{"formula": "LaSF", "sg": "P4/nmm", "case": "Br substituting for F, 6.25% Br", "observed": "undoped LaSF (P4/nmm): optical gap = 2.8 eV (at an unstated temperature)", "xc": "HSE06", "calculated largest E_g near the Fermi energy [eV]": 2.293, "calculated electronic gap between occupied and empty levels [eV]": 2.293}
{"formula": "monoclinic AuMnO3", "sg": "P21/m", "case": "neutral hydrogen interstitial defect, 30-atom host supercell", "xc": "PBEsol", "remark": "not the ground state; doubtful: it relaxed to a cell whose proportions differ from the given one's by over 8%", "total magnetic moment per cell [Bohr magnetons]": 23, "highest spin moment of any atom [Bohr magnetons]": 3.139}
{"formula": "trigonal TlCsTe(11-20) surface", "sg": "P3m1", "case": "film 7.5 angstroms in thickness", "xc": "r2SCAN", "surface energy per unit area [J/m^2]": 0.17}
{"formula": "monoclinic ZnMgBe2Ge4N8", "sg": "Pm", "xc": "vdW-DF2", "remark": "doubtful: it includes the strain energy of another functional's geometry", "energy of mixing ΔE_mix (reference states: BeZnGe2N4 and BeMgGe2N4, both in space group Ama2) [meV/atom]": -0.315}
{"formula": "cubic Fe3Sr4LiO12", "sg": "Im-3m", "case": "neutral oxygen interstitial, 40-atom supercell, elemental reference states", "xc": "HSE06", "remark": "doubtful: it includes the strain energy of another functional's geometry", "energy of formation [eV]": -0.02}
{"formula": "orthorhombic Ga2NiBa", "sg": "Cmcm", "xc": "TASK", "electronic density of states near the Fermi level (within about 0.2 eV) [states/eV per atom]": 0.512}
{"formula": "monoclinic Ge2Sb4Se3Te5", "sg": "Cm", "case": "substitutional arsenic impurity at the tellurium site (site 5 of 5), 1/15 substitution", "xc": "HSE06", "remark": "doubtful: it includes the strain energy of another functional's geometry", "substitution energy E_sub [eV]": 0.32}
{"formula": "hexagonal Sc2SbTe(11-20) surface", "sg": "P63/mmc", "case": "film 10.2 angstroms in thickness", "xc": "HSE12s", "electronic density of states near the Fermi level (within about 0.2 eV) [states/eV per atom]": 0.460}
{"formula": "tetragonal W4V5Nb(110) surface", "sg": "P4/mmm", "case": "film 8.6 angstroms in thickness", "xc": "BLYP", "electronic density of states near the Fermi level (within about 0.2 eV) [states/eV per atom]": 1.032}
{"formula": "Nb6WIr", "sg": "Amm2", "case": "Sn substituting for Nb (site 1 of 4), 1 in 24", "xc": "r2SCAN", "substitution energy E_sub [eV]": 0.56}
{"formula": "tetragonal AgPd9Zr2", "sg": "P4/mmm", "xc": "r2SCAN", "electronic density of states near the Fermi level (within about 0.4 eV) [states/eV per atom]": 0.540}
{"formula": "orthorhombic ordered Ge0.9375Si0.0625", "sg": "Fmm2", "case": "substitutional gallium impurity at the germanium site (site 4 of 5), 1/30 substitution", "xc": "AM05", "remark": "doubtful: it includes the strain energy of another functional's geometry", "substitution energy E_sub [eV]": 0.12}
{"formula": "TiCu6Al", "sg": "Pmm2", "case": "Ga substituting for Al, 1 in 4", "xc": "SG4", "electronic density of states near the Fermi level (within about 0.4 eV) [states/eV per atom]": 0.470}
{"formula": "monoclinic Zn3MgS2Te2", "sg": "Pm", "case": "substitutional selenium impurity at the sulfur site (next to 1 Mg and 3 Zn), 1/8 substitution", "xc": "PBEsol", "calculated largest E_g near the Fermi energy [eV]": 0.652, "calculated electronic gap between occupied and empty levels [eV]": 0.652}
{"formula": "trigonal VTiZrN3", "sg": "P3m1", "xc": "PBEsol", "electronic density of states near the Fermi level (within about 0.4 eV) [states/eV per atom]": 0.534}
{"formula": "monoclinic Sn3AgNi2Pd6", "sg": "C2/m", "xc": "SevenNet-l3i5 (machine-learned potential)", "atomic volume [Å^3/atom]": 16.2}